Task: estimate the hybrid DFT (HSE06) result for La2GeCl2 (R-3m).
Answer: calculated band gap 0.7 eV

Task: estimate the HSE06, on the structure from r2SCAN+rVV10 result for orthorhombic Ba2SiO4 (Pnma).
Answer: electronic permittivity in HSE06 3.26

Task: estimate the r2SCAN+rVV10 result for rock-salt HgTe (Fm-3m).
Answer: shear modulus 19 GPa and Young's modulus 53 GPa
When HgTe (F-43m) is measured, the shear modulus is 14.7 GPa and the Young's modulus is 39.4 GPa (290 K, Hill average from single-crystal stiffnesses).

Q: What does hybrid DFT (HSE06) give for In2Te2Se (Cc)?
A: The calculated least direct gap is 1.69 eV.

Q: What does Meep, on PBEsol give for Ni6Si2B (P-62m) (gap: HSE06, wavelength: 193, period: 100, width: 30, height: 150)?
A: The wire-grid extinction ratio at 193 nm is 24.6 dB and the wire-grid transmittance at 193 nm is 31 %.

Q: What does hybrid DFT (HSE06) give for Bi3SbTe6 (P21/m)?
A: The formation energy is -0.2 eV per atom.

Q: What does DFT (r2SCAN) give for a (312)-oriented monoclinic intermetallic La<sub>5</sub>Au<sub>2</sub> surface (C2/c) (remark: perhaps lowered by a distortion)?
A: The surface energy is 0.8 J/m².

Task: estimate the DFT (r2SCAN) result for ZnHfO3 (R-3c).
Answer: density 8.21 g/cm³, energy above competing phases 79 meV/atom and cohesive energy 6.13 eV/atom